At the PET-MAD-S 1.6 (machine-learned potential) level, TaSb2VO10 (Amm2) (+2.25% biaxial strain in the (010) plane) shows an energy difference ΔE with respect to the unstrained lattice of 11.79 meV atom⁻¹ and a mean in-plane stress σ∥ (positive = tensile) of 5.112 GPa.
According to rev-vdW-DF2, MgTiO3 (R-3) (on the lattice of CdTiO3) has an electron effective mass of 3.51 m_e.
At the r2SCAN level, NbRh (Pmma) (-2% uniaxial strain along [010]) shows a lattice parameter a of 4.612 Å, a lattice parameter b of 2.756 Å, a lattice parameter c of 4.905 Å, a theoretical density of 10.43 g/cc, an average nearest-neighbor distance of 2.744 Å and a minimum first-shell distance around Nb of 2.744 Å. When NbRh (Pmma) is measured, a = 4.51, b = 2.813, c = 4.808 Å (diffraction, on the paper's own axes).
According to PBE, In3Ga2P5 (I-4m2) has a lattice parameter a of 4.078 Å, a lattice parameter c of 29.01 Å, a theoretical density of 4.398 g/cc, an average nearest-neighbor distance of 2.489 Å, a minimum first-shell distance around P of 2.423 Å and a longest P bond length in the first coordination shell of 2.560 Å.
At the PET-MAD-S 1.6 (machine-learned potential) level, ScN (P63mc) (on the lattice of InN) shows a stiffness matrix element C44 of 54.87 GPa, a Poisson's ratio (Hill) of 0.290, a longitudinal wave velocity of the polycrystalline aggregate of 7.187 km/s, a polycrystalline transverse sound velocity of 3.911 km/s and an elastic Debye temperature θD of 520.4 K. In experiments on unstrained ScN (Fm-3m), the Debye temperature is 721 K.
At the PBEsol level, B2 NdCd (+1% biaxial strain in the (110) plane) shows a theoretical density of 7.624 g/cc, an average nearest-neighbor distance of 3.295 Å, a minimum first-shell distance around Cd of 3.295 Å, a longest Cd bond length in the first coordination shell of 3.328 Å and a strain component in the direction normal to (110) of -0.541 %.
According to LAK, CrFeBr4 (Cm) has a magnetization M of 1.33 μB per atom.
At the LDA level, Ca2TiRuO6 (P4/mmm) shows a stiffness matrix element C33 of 442.6 GPa, a stiffness matrix element C44 of 66.78 GPa, a Poisson's ratio (Hill) of 0.308, a longitudinal wave velocity of the polycrystalline aggregate of 8.351 km/s, a polycrystalline transverse sound velocity of 4.399 km/s and an elastic Debye temperature θD of 658.1 K.